[r2SCAN] LiNbNi2As2 in I-42d, no spin: cell volume per atom = 14.9 Å³ per atom
[r²SCAN+rVV10] RbLiHgCl4 in I-4: cell volume per atom = 29.1 Å³ per atom
[r2SCAN] UPdSb in P6_3/mmc: cell volume per atom = 23.7 Å³ per atom
[r²SCAN+rVV10] SrICl in P-62m: cell volume per atom = 30.4 Å³ per atom
[PBE] Ca2Hf5O12 in P-1: cell volume per atom = 12.8 Å³ per atom
[r²SCAN+D4] S2O3Cl4 in P-1, no spin: cell volume per atom = 22.3 Å³ per atom
[r2SCAN] Sr2HfZrO6 in P2_1/c, non-spin-polarized: cell volume per atom = 13.8 Å³ per atom
[r2SCAN] rutile-type zirconium dioxide: cell volume per atom = 12.9 Å³ per atom; vs expt.: ZrO2 (P21/c): volume = 11.73 Å³/atom (298 K, diffraction)
[r2SCAN] CsB3O5 in Cc: cell volume per atom = 13.5 Å³ per atom; vs expt.: CsB3O5 (P212121): volume = 13.49 Å³/atom (diffraction)
[r²SCAN+U] NiMnTc2O6 in R3: cell volume per atom = 10.9 Å³ per atom
[r2SCAN] Nb4RhP in I422: cell volume per atom = 16.4 Å³ per atom
[r²SCAN+U] FeTiBr4 in P2/m: cell volume per atom = 28.0 Å³ per atom
[r2SCAN] KCo2Te2 in I4/mmm: cell volume per atom = 25.2 Å³ per atom
[r2SCAN] zirconium silicon telluride in P4/nmm: cell volume per atom = 23.3 Å³ per atom; vs expt.: volume = 21.66 Å³/atom (295 K, diffraction)
[PBE] CsCu2Cl3 in Cmcm: cell volume per atom = 28.6 Å³ per atom; vs expt.: volume = 26.32 Å³/atom (diffraction)
[r2SCAN] NaBaNbTcO6 in F-43m: cell volume per atom = 12.7 Å³ per atom